In experiments on NbC (Fm-3m), the shear modulus is 182 GPa, the C11 is 620 GPa (rock salt, single crystal), the Poisson's ratio is 0.22 (cubic, 293 K) and the Debye temperature is 790 K (calorimetric, T³ term of the low-temperature heat capacity). At the PBE level, rock-salt niobium(IV) carbide (remark: doubtful) shows a G_Hill of 209.5 GPa, a C11 of 665.3 GPa, a Poisson's ratio (Voigt–Reuss–Hill average) of 0.218, a speed of sound (longitudinal, polycrystalline) of 8.668 km/s, a transverse elastic wave velocity in the polycrystal of 5.205 km/s and an elastic-constant Debye temperature T_D of 764.7 K.